Calculated properties

Slack's formula on r2SCAN's elastic constants gives Ti3GeO8 [C222, #21] a κ_lat at 300 K from Slack's equation of 5.8 W/(m·K).
the study of doping limits (r2SCAN, against HSE06's band edges) gives B6P (boron subphosphide) [R-3m, #166] an n-type doping limit below the conduction band minimum of 0.048 eV and an E_pin(p-type) − E_VBM of -0.86 eV.
r2SCAN predicts that Sc3Pd2Hg3 [P-62m, #189] has a magnetic moment per atom of 0.0 μ_B/atom.
r2SCAN+rVV10 predicts that K2Ga4O7 [P-31m, #162] has a density of 5.07 g/cm3, an energy above the lowest-energy combination of other phases of -22 meV/atom and a crystal binding energy relative to isolated atoms of 4.71 eV/atom.
r2SCAN predicts that Ba8LaRh7F40 [P-1, #2] has a density of 5.10 g/cm3, an energy above the lowest-energy combination of other phases of 101 meV/atom and a crystal binding energy relative to isolated atoms of 4.66 eV/atom.
r2SCAN+rVV10 gives Sn2O3 (tin sesquioxide) [R-3, #148] (remark: no self-trapped carrier was found) a STH binding energy of 0.00 eV.
r2SCAN gives NdLu2Ni9 [R-3m, #166] a degree of current spin polarization (negative when minority-spin dominated) of 15 %, a ħω_p (minimum over directions) of 2.72 eV, a maximum directional plasma frequency ωp,max of 2.82 eV, a product of bulk resistivity and electron mean free path of 17.9 10⁻¹⁶ Ω m², a ρλ figure of merit along the optimum axis of 16.7 10⁻¹⁶ Ω m² and a highest ρλ among the transport axes of 18.6 10⁻¹⁶ Ω m².
r2SCAN+rVV10 predicts that Hg5TeSe4 [P3m1, #156] has a density of 7.97 g/cm3, an energy above the lowest-energy combination of other phases of 34 meV/atom, a crystal binding energy relative to isolated atoms of 1.90 eV/atom and a D(EF) of 0.03 per eV per atom.
HSE06 gives Ba3Cr2S6 [R-3c, #167] a V/N of 24 Å^3/atom.
r2SCAN+rVV10 gives BiScTe3 [R3m, #160] a density of 6.55 g/cm3, an energy above the lowest-energy combination of other phases of 25 meV/atom and a crystal binding energy relative to isolated atoms of 3.69 eV/atom.
r2SCAN gives the (20-21) surface plane of Hf2GeP [P63/mmc, #194] a specific surface energy of 1.5 J m-2.
r2SCAN+rVV10 predicts that the (2 1 0) surface plane of CaMgSi (calcium magnesium silicide) [Pnma, #62] has a specific surface energy of 1.1 J m-2.
vdW-DF-cx gives GaGeTe [R-3m] a density of 5.42 g/cm3 and an energy above the lowest-energy combination of other phases of 2 meV/atom. As measured, it has a density of 5.46 g/cm³ (rhombohedral, calculated from lattice parameters, X-ray).
PBEsol gives the (111) surface of MgHg2 [I4/mmm] a specific surface energy of 0.6 J m-2.
RPBE gives the (0 1 0) surface plane of CaAg [Cmcm, #63] a hydrogen adsorption energy calculated with the RPBE functional of -0.15 eV, an OH adsorption energy using the revised PBE functional of Hammer, Hansen and Nørskov of -1.65 eV and a RPBE ΔΔE_ads (H − OH) of 1.51 eV.
HSE06 gives CuZn2GaS4 [I-42m, #121] a V/N of 19 Å^3/atom. As measured, it has a volume of 19.03 Å³/atom (299 K, diffraction).